First-principles data

Task: estimate the HSE06 hybrid DFT result for Al2Sn2O7 (C2/c).
Answer: calculated minimum direct band gap 4.03 eV, calculated band gap with SOC 4.03 eV, theoretical density 4.72 g/cm³ and energy relative to competing phases 132 meV/atom

Q: What does HSE06 hybrid DFT give for rhombohedral MgRb4Cl6 (R-3c)?
A: The calculated minimum direct band gap is 6.26 eV.

Q: What does HSE06 hybrid DFT give for rhombohedral Sr3As2O8 (R-3m)?
A: The calculated minimum direct band gap is 6.25 eV, the calculated band gap with SOC is 6.16 eV, the theoretical density is 4.93 g/cm³ and the energy relative to competing phases is -131 meV/atom.

Task: estimate the HSE06 hybrid DFT result for low-temperature WLa2O6.
Answer: calculated minimum direct band gap 4.81 eV

Q: What does HSE06 hybrid DFT give for tetragonal MgCu2GeSe4 (I-42m)?
A: The calculated minimum direct band gap is 1.22 eV.

Experimentally, KSbS2 (C2/c) has a band gap of 1.67 eV (polycrystal, 300 K, database entry flagged as not calculated).
Task: estimate the HSE06 hybrid DFT result for monoclinic KSbS2 (C2/c).
Answer: calculated minimum direct band gap 2.23 eV and calculated band gap with SOC 2.13 eV

Experimentally, CuYO2 (phase not stated) has an optical gap of 3.5 eV.
Task: estimate the HSE06 hybrid DFT result for 2H-CuYO2.
Answer: calculated minimum direct band gap 4.07 eV, calculated band gap with SOC 3.95 eV, theoretical density 5.00 g/cm³ and energy relative to competing phases -16 meV/atom

Task: estimate the HSE06 hybrid DFT result for orthorhombic Tm3O4Cl (Cmcm) (remark: 4f levels left out).
Answer: calculated minimum direct band gap 5.77 eV

Measurements on Ga2BaSb2 (Pnma) find a band gap of 0.35 eV (orthorhombic, approximate).
Task: estimate the HSE06 hybrid DFT result for orthorhombic Ga2BaSb2 (Pnma).
Answer: calculated minimum direct band gap 0.51 eV and calculated band gap with SOC 0.41 eV

Q: What does HSE06 hybrid DFT give for triclinic ZrHg3Mg8S12 (P1)?
A: The calculated minimum direct band gap is 1.80 eV.

Task: estimate the HSE06 hybrid DFT result for HfZr3O8 (I-42m).
Answer: calculated minimum direct band gap 5.89 eV, theoretical density 7.21 g/cm³ and energy relative to competing phases 37 meV/atom

Task: estimate the HSE06 hybrid DFT result for hexagonal Re3YbO12 (P63/m).
Answer: calculated minimum direct band gap 4.51 eV